1. HT-lithium cobalt oxide: PBEsol hole mass (harmonic mean over directions) 3.849 m_e
2. In2Ga2Se3Te [Cm], +1% biaxial strain in the (100) plane: PBE+D3(BJ) longest distance from Se to its first shell of neighbours 2.691 Å, strain normal to the (100) plane -0.717 %
3. manganese gallium nitride [Pm-3m]: PBE volume 10.7 Å³/atom; vs expt.: volume = 11.85 Å³/atom (diffraction)
4. Ga3SbAs2 [P3m1]: AM05 volume 25.2 Å³/atom
5. Sn3ZnO4 [C2/m]: LDA calculated smallest direct gap 0.788 eV
6. Ta2NbN3 [P-6], +1% biaxial strain in the (0001) plane: PBEsol volume 11.4 Å³/atom
7. NaTlSe2 [I-4m2]: r2SCAN density 6.096 g/cm³, mean distance to the nearest neighbour 2.960 Å, lattice constant a 3.324 Å, lattice constant c 18.99 Å, mean distance from the Na site to its 4 nearest neighbours 2.839 Å
8. AlAgO3 [Pm-3m]: PBEsol density 5.032 g/cm³, mean distance to the nearest neighbour 2.124 Å, lattice constant a 3.922 Å, mean distance from the Al site to its 12 nearest neighbours 2.773 Å
9. GeVCSn [P3m1]: PET-OMat-S (machine-learned potential) (remark: without LO-TO splitting) top optical phonon 586 cm-1
10. wurtzite GaN [P63mc]: WC calculated smallest direct gap 1.802 eV; vs expt.: band gap = 3.44 eV (direct)
11. FePtNi6 [P4/mmm], +1% uniaxial strain along [100]: EAM (force field) volume 11.2 Å³/atom
12. Co6GeSi5 [Pmm2]: AM05 density of states within about 0.4 eV of the Fermi level 0.763 states/eV per atom, spin polarisation near the Fermi level -3.98 %, largest spin moment on one atom 0.282 μB
13. wurtzite cadmium selenide [P6_3mc]: LDA bulk modulus 58 GPa; vs expt.: bulk modulus = 53 GPa (wurtzite)
14. ordered Hf0.6Zr0.4C [R-3m], +5.4% shear strain between [0001] and [1-100]: r2SCAN density of states within about 0.2 eV of the Fermi level 0.121 states/eV per atom
15. ordered Hf0.6Ti0.4N [C2/m], +0.75% biaxial strain in the (100) plane: PBE longest distance from Hf to its first shell of neighbours 2.273 Å, strain normal to the (100) plane -0.565 %
16. ZrSeTe, 2D sheet, +0.8% uniaxial strain in its plane, at right angles to a shortest lattice vector: PBE (remark: doubtful) work function 4.93 eV
17. ZrSnS4, sheet: r2SCAN calculated band gap 0.62 eV
18. Ta2NbSi6 [C222], +1% biaxial strain in the (001) plane: PET-OMat-S (machine-learned potential) volume 15.0 Å³/atom
19. GaAuS3 [C2/c], on the lattice of InAuS3: PBEsol calculated band gap 0.52 eV
20. Co2AgAu [P-6m2], +1.5% uniaxial strain along [1-100]: MACE-MPA-0 (machine-learned potential) volume 14.9 Å³/atom
21. HfGeSi2O8 [P3m1]: r2SCAN volume 20.5 Å³/atom
22. Cu2NiAl [F-43m], at 10 GPa: PBE density of states within about 0.2 eV of the Fermi level 0.386 states/eV per atom, mean Fermi velocity 8.354 10⁵ m/s
23. ScAlN2 [P3m1]: PBEsol (remark: doubtful) mean electron mass 0.81 m_e
24. Zn2InGaO5 [P6_3/mmc]: HSE06@PBE calculated band gap 3.08 eV; vs expt.: band gap = 3.23 eV (powder, optical gap)
25. Sb2Te3, sheet, +2% biaxial strain in its plane: PBE ionization energy 5.14 eV
26. MgMn5O8 [C2]: PBE+U largest spin moment on one atom 4.550 μB
27. ordered Ge0.25Si0.75 [C2/m], at 3 GPa: PBEsol volume 20.1 Å³/atom
28. PdAgCuIn [P3m1]: PET-OMAD-S (machine-learned potential) volume 16.2 Å³/atom
29. Lu2NiSiS6 [P4/mmm], on the lattice of La2NiSiS6: r2SCAN density of states within about 0.2 eV of the Fermi level 0.360 states/eV per atom
30. MnZnTe2 [P-4m2]: MACE-MPA-0 (machine-learned potential) (remark: not the ground state) energy relative to the P-3m1 structure -150.1 meV/atom
31. ordered Sn0.5Si0.5O2 [F-43m]: PBEsol volume 22.5 Å³/atom
32. bcc calcium: PBEsol density of states within about 0.2 eV of the Fermi level 1.543 states/eV per atom, resistivity times mean free path, ρλ (mean over directions) 15.57 10⁻¹⁶ Ω m², energy relative to the fcc structure 13.95 meV/atom